First-principles data

According to DFT (PBEsol), diindium selenide (In₂Se) (space group Fmm2) (external pressure of 3 GPa) has an average volume per atom of 23.7 Å3/atom.
According to r2SCAN+rVV10, V3Ga (space group P63/mmc) has an average volume per atom of 13.5 Å3/atom.
At the HSE06 hybrid DFT level, TlUF₆ (space group R3̄) shows an average volume per atom of 19.0 Å3/atom.
According to PET-OMat-S (machine-learned potential), Y₄HfRh₅ (space group P4/mmm) (uniaxial [001] strain of +0.5%) has an average volume per atom of 19.7 Å3/atom.
According to rigid-ion Morse (force field), CaGeO3 wollastonite (space group P-1) (+1.6% biaxial strain in the (001) plane) has an average volume per atom of 14.7 Å3/atom. When unstrained CaGeO3 (P-1) is measured, the volume is 14.31 Å³/atom (diffraction).
At the TPSS level, calcium nitride chloride (Ca₂NCl) (space group R3̄m) shows an average volume per atom of 19.2 Å3/atom.
At the DFT (PBEsol) level, HfWMn4 (space group F-43m) (+4.5% uniaxial strain along [111]) shows an average volume per atom of 12.9 Å3/atom.
According to r2SCAN meta-GGA, ordered Sr₂.₅Ca₀.₅Cd₂ (space group P4/mmm) (+1% equibiaxial strain in (001)) has an average volume per atom of 36.5 Å3/atom.